At the HSE level, Hf5W in P4/mmm, #123 shows a lowest zone-center optical phonon frequency (negative if imaginary) of 61.73 cm⁻¹. When unstrained Co2MnGa (L21 full Heusler, Fm-3m) is measured, the saturation moment per atom is 1 μB (single crystal, SQUID magnetometry). At the TPSS level, Heusler Co2MnGa in Fm-3m (-2% biaxial strain in the (111) plane) shows a net magnetic moment μ of 1.02 μB per atom.